When FeSc2Te2 [I-42d] is calculated with DFT (r2SCAN), the theoretical density is 6.08 g/cm³, the signed distance to the hull of all other phases (positive above) is 284 meV atom⁻¹, the E_coh per atom is 4.24 eV atom⁻¹ and the density of states at the Fermi energy is 0.26 per eV per atom. We ran a calculation of masses (PBEsol's bands fitted to HSE06's, with spin-orbit coupling) on ZnGe2Se3 [P3m1] and found that its assured m*_DOS,e (HSE06) is 1.41 mₑ. We ran anisotropic Eliashberg theory in PBEsol on K2MgPb6 [P-3m1] and found that its Tc (aniso. Eliashberg) is 1.9 K. When Pd2SBr2 [I41/amd] is calculated with rev-vdW-DF2, the E_form is -0.3 eV atom⁻¹. We ran rev-vdW-DF2 on nitrosyl fluoride [Pmn2_1] and found that its volume is 15 Å3/atom. We ran DFT (r2SCAN) on CsBiP2Se6 [Pc] and found that its volume is 33 Å3/atom. When BaCu2Sb2 [P4/nmm] is calculated with DFT (r2SCAN), the volume is 24 Å3/atom. Measurements on HI (C2/c) find a volume of 28.91 Å³/atom (diffraction). We ran r2SCAN+rVV10 on hydrogen iodide [P4_2/n] and found that its volume is 28 Å3/atom. When WBeB [P63/mmc] is calculated with DFT-PBEsol, the volume is 9 Å3/atom. We ran DFT (r2SCAN) on Cu2BeZn [Fm-3m] and found that its net magnetization is 0.0 μB per atom. When KBr2Cl [C2/m] is calculated with hybrid DFT (HSE06), the calculated Eg is 2.9 eV. In the lab, RbAuI3 (C2/m) shows a volume of 40.85 Å³/atom (295 K, diffraction). We ran r2SCAN+rVV10 on RbAuI3 [C2/m] and found that its volume is 40 Å3/atom.